Simulation summary

Within PBEsol, a F-on-O substitution (site 3 of 4) in SrCaIr3O8 [No. 160] (1 out of 16) is found to have an a-axis lattice constant of 6.322 Å, a c-axis lattice parameter of 15.19 Å, an average bond length at the dopant site (2 nearest neighbors) of 2.120 Å and a ΔV_atom/V_atom of 0.749 %.
A Co-on-Ir substitution in C15 YIr2 (1 out of 16) was studied in PBEsol, where its a-axis lattice constant equals 7.468 Å, its average bond length at the dopant site (6 nearest neighbors) equals 2.577 Å and its ΔV_atom/V_atom equals -1.112 %.
Pt3Al [I4/mcm] was studied in PBE, where its a-axis lattice constant equals 5.507 Å and its c-axis lattice parameter equals 7.951 Å.
PbCrO4 [P21/c] was studied in PBEsol, where its a-axis lattice constant equals 6.750 Å, its lattice parameter b equals 7.407 Å, its c-axis lattice parameter equals 8.669 Å, its crystal density equals 6.195 g/cm3, its mean nearest-neighbour (NN) spacing equals 1.792 Å and its conventional unit-cell parameter β equals 126.9 degrees. In the lab, it shows b = 7.406 Å (4.5 K, time-of-flight neutron powder diffraction, on the paper's own axes) and a density of 6 g/cm³ (crocoite, specific gravity).